monoclinic Pb5Ge6C [Pm] by HSE => cell volume per atom 25 Å³/atom
orthorhombic RuIr3O8 [Immm] by vdW-DF => cell volume per atom 11 Å³/atom
rhombohedral LaYO3 [R-3], P = 3 GPa by SCAN+rVV10 => cell volume per atom 15 Å³/atom
trigonal In3AsSb2 [P-3m1], P-3m1-ordered, unlike-pair fraction 33% by MACE-MPA-0 (machine-learned potential) => cell volume per atom 27 Å³/atom
rhombohedral ScCr2AlO6 [R3] by CHGNet 0.3.0 (machine-learned potential) => cell volume per atom 10 Å³/atom
GeP [P-3m1] by optB88-vdW => cell volume per atom 22 Å³/atom [measured: GeP (C2/m): volume 20.75 Å³/atom (90 K, diffraction)]
monoclinic LiAs3O8 [C2/m], biaxially strained by -1.5% in the (001) plane by CHGNet 0.3.0 (machine-learned potential) => cell volume per atom 12 Å³/atom
orthorhombic V3In [Cmcm] by HISS+SOC => cell volume per atom 15 Å³/atom
Zr3PtNiCuAl3 [P-6] by HISS => cell volume per atom 17 Å³/atom
orthorhombic Ag5Al6 [Immm], P = 1.5 GPa by GGA-PBEsol => cell volume per atom 17 Å³/atom
CF5NS2 [P-1] by PET-MAD-S 1.6+D3(BJ) (machine-learned potential) => cell volume per atom 15 Å³/atom [measured: volume 15.72 Å³/atom (diffraction)]
Mg5S3Se2 [Cm] by r²SCAN => cell volume per atom 24 Å³/atom
orthorhombic Zr4TiTaN6 [Amm2], biaxially strained by +2% in the (100) plane by r²SCAN => cell volume per atom 12 Å³/atom
FePt2Ni [I4/mmm] by GGA-PBEsol => cell volume per atom 13 Å³/atom
triclinic Ag5PdAl [P1], P = 12 GPa by MACE-MPA-0 (machine-learned potential) => cell volume per atom 16 Å³/atom
rhombohedral ordered WS1.5Se0.5 [R3m], biaxially strained by -3.6% in the (0001) plane by r2SCAN+D3(BJ) => cell volume per atom 18 Å³/atom